Simulation summary

1. Mg-Al compound MgAl<sub>2</sub> (Cmcm, orthorhombic), neutral missing magnesium atom, supercell size: 36 atoms: PBE average outward relaxation of the first-neighbor shell around the defect -0.064 angstrom, maximum host-atom displacement 0.199 angstrom
2. Heusler MnNi2Sb (Fm-3m), (110) surface, 6.3 Å film: LDA work function Φ 4.5 eV
3. VTa2NbC4 (Pmm2), neutral V vacancy, 32-atom cell: r2SCAN average outward relaxation of the first-neighbor shell around the defect 0.052 angstrom, maximum host-atom displacement 0.158 angstrom
4. W3Ge2Si4, (100) film, about 12 Å thick ({112} on the underlying tetragonal axes): revPBE density of states within about 0.2 eV of the Fermi energy 0.413 states/eV per atom
5. molybdenite (MoS<sub>2</sub>) (P6<sub>3</sub>/mmc, hexagonal), iron dopant on a molybdenum site, 1 out of 8: r2SCAN (remark: doubtful) theoretical HOMO-LUMO gap 0.000 eV
6. hcp Mg (P63/mmc), neutral Mg vacancy, 36-atom cell, from the pure elements: EAM (force field) E<sub>f</sub> 0.9 eV [measured: Mg (P63/mmc): vacancy formation energy = 0.89 eV (single-vacancy assignment uncertain)]
7. Mn-Au-Al compound Mn<sub>2</sub>AuAl (Pmmm, orthorhombic), (110) face, film 9.0 angstroms in thickness: PBEsol work function Φ 4.7 eV
8. Mo<sub>3</sub>CrCN<sub>3</sub> (P3m1, trigonal), oxygen dopant on a carbon site, 1 out of 4: LDA (remark: doubtful: it includes the strain energy of another functional's geometry) substitution energy -2.1 eV
9. titanium bromide TiBr<sub>3</sub> (P-1, triclinic), two-dimensional crystal, number of layers: 1: PBE+D3(BJ) average distance from each atom to its closest neighbor 2.546 angstrom, vertical distance between the top and bottom atoms 3.130 angstrom, cell length a 6.265 angstrom, b 10.98 angstrom
10. TaMnIrAl (F-43m): LDA frequency of the lowest Γ-point optical mode (negative values denote imaginary frequencies) 172.5 cm⁻¹
11. (11-20) ordered Sn<sub>2.5</sub>Ge<sub>0.5</sub>C<sub>2</sub> surface (R3m, rhombohedral), film 7.5 angstroms in thickness: LDA ionization energy 4.7 eV
12. chalcopyrite MgSnP<sub>2</sub>: PBE cell length a 5.935 angstrom, unit cell dimension c 11.60 angstrom
13. SnSSe (P3m1, trigonal): HSE06 theoretical widest band gap in the vicinity of the Fermi level 1.271 eV, theoretical HOMO-LUMO gap 1.271 eV [measured: SnSSe (alloy, P-3m1): band gap = 1.59 eV (nanostructure, diffuse reflectance)]
14. (010) ordered Sc<sub>0.5</sub>In<sub>0.5</sub>N surface (Pmmn, orthorhombic), film 4.6 angstroms in thickness: rev-vdW-DF2 (remark: doubtful: it includes the strain energy of another functional's geometry) surface energy σ 1.1 J/m^2
15. Ca-In compound CaIn<sub>2</sub> (P6<sub>3</sub>/mmc, hexagonal): TPSS density of states within about 0.4 eV of the Fermi energy 0.190 states/eV per atom
16. (10-10) 2H-AlP surface, film 6.6 angstroms in thickness: PBE+D3(BJ) electron affinity (EA) 3.8 eV
17. CaMg2 (P63/mmc), neutral Mg vacancy (12-fold site), 36-atom cell: r²SCAN+D4 density of states within about 0.4 eV of the Fermi energy 0.606 states/eV per atom
18. Ti<sub>4</sub>N<sub>4</sub>Cl<sub>3</sub>Br (Fmm2, orthorhombic): LDA (remark: doubtful) electron effective mass 0.28 m₀
19. ZrRu2 (P63/mmc), (10-10) surface, 13.3 Å film: PBEsol density of states within about 0.2 eV of the Fermi energy 1.304 states/eV per atom
20. ordered In<sub>0.75</sub>Al<sub>0.25</sub>N (P3m1, trigonal): PBEsol cell length a 3.419 angstrom, unit cell dimension c 11.17 angstrom, mass per unit volume 6.276 g cm⁻³, average distance from each atom to its closest neighbor 2.048 angstrom, min. internuclear distance 1.871 angstrom
21. MgCdGe<sub>2</sub>As<sub>4</sub> (I-4, tetragonal): LDA speed of sound (shear waves, polycrystal) 2.347 km s⁻¹, elastic Debye temperature θ<sub>D</sub> 268.7 K
22. ZrTiO4 (Pmn21), (100) surface, 5.8 Å film: PBEsol surface energy σ 0.4 J/m^2
23. (11-20) AlB<sub>2</sub>P<sub>2</sub>As surface (P3m1, trigonal), film 8.7 angstroms in thickness: HSE06@PBE electron affinity (EA) 4.3 eV
24. (11-20) CSi<sub>3</sub> surface (P3m1, trigonal), film 3.4 angstroms in thickness: PBE ionization energy 4.6 eV